Computed values

With LDA, we obtain for Sc2Ge2Te5 (P-3m1) (+2% biaxial strain in the (0001) plane) a harmonic average of the effective mass of holes over crystal directions of 0.506 m_e. With HSE, we obtain for ordered Sn₀.₁₂₅Si₀.₃₇₅Ge₀.₅ (Amm2, No. 38) a calculated minimum vertical band gap of 0.724 eV. With RPBE, we obtain for a two-dimensional structure of CuSnO₂ (biaxially strained in plane by +2.4%) (remark: doubtful) a work function Φ of 5.16 eV. Calculations on ordered Si₀.₂₅Ge₀.₇₅O₂ (C2, No. 5) (biaxially strained by -0.8% in the (010) plane) with GLLB-SC yield a harmonic average of the effective mass of holes over crystal directions of 3.403 m_e. With GGA-PBEsol, we obtain for ordered W₀.₅Mo₀.₅N (P3m1, No. 156) (+0.75% uniaxial deformation along [0001]) a calculated E_g of 0.00 eV. As measured, PbTiO3 (P4mm) has a volume of 12.62 Å³/atom (298 K, diffraction). With PW91, we obtain for cubic lead titanium oxide (Pm3̄m, No. 221) a cell volume per atom of 12.4 Å³ per atom. Calculations on ordered Cd₀.₅Zn₀.₅O (P3m1, No. 156) with PET-OMAD-S (machine-learned potential) yield a c44 of 20.51 GPa, a Poisson's ratio from the Hill-averaged bulk and shear moduli of 0.394, a polycrystalline longitudinal elastic wave velocity v_l of 4.907 km s⁻¹, a speed of sound (shear waves, polycrystal) of 2.054 km s⁻¹ and an elastic Debye temperature θ_D of 288.0 K. Calculations on WMoC2 (P63/mmc) (+1.5% biaxial strain in the (0001) plane, other dimensions held) with GGA-PBE yield an electronic density of states near the Fermi level (within about 0.2 eV) of 0.309 states/eV per atom. With LAK, we obtain for CoNi₄Si₁₀ (R3̄m, No. 166) (pressure: 9 GPa) an electronic density of states near the Fermi level (within about 0.4 eV) of 0.170 states/eV per atom. Calculations on GeTiO₄ (Cmmm, No. 65) with GGA-PBEsol yield an enthalpy of formation of -2.46 eV/atom. With LDA, we obtain for TaPbS₂ (P6₃/mmc, No. 194) a Hill shear modulus of 30.69 GPa, a Young's modulus E in the Hill approximation of 82.48 GPa, a c11 of 178.8 GPa, a c12 of 56.27 GPa, a c13 of 27.74 GPa and a c33 of 210.7 GPa. Calculations on Ge₄S₂SeTe (Pm, No. 6) ((001) plane strained biaxially by +3%, remaining dimensions unchanged) with rev-vdW-DF2 yield an electron effective mass of 0.26 m_e. As measured, Mg2Pb (Fm-3m) has a volume of 26.62 Å³/atom (diffraction). With r²SCAN, we obtain for Mg₂Pb (dimagnesium plumbide) (P3̄m1, No. 164) a cell volume per atom of 25.2 Å³ per atom. Calculations on a two-dimensional structure of PbBr₂ (lead dibromide) with r²SCAN yield an ionisation energy of 7.26 eV. Calculations on Sr₃ZrHfTiO₉ (Amm2, No. 38) (biaxially strained by +0.75% in the (100) plane) with LDA (remark: doubtful: the result may have an error that comes from the set-up or the analysis) yield an electron effective mass of 0.63 m_e. With MACE-MPA-0 (machine-learned potential), we obtain for NbTi₃C₄ (R3̄m, No. 166) (biaxially strained by -2% in the (0001) plane) a cell volume per atom of 10.2 Å³ per atom.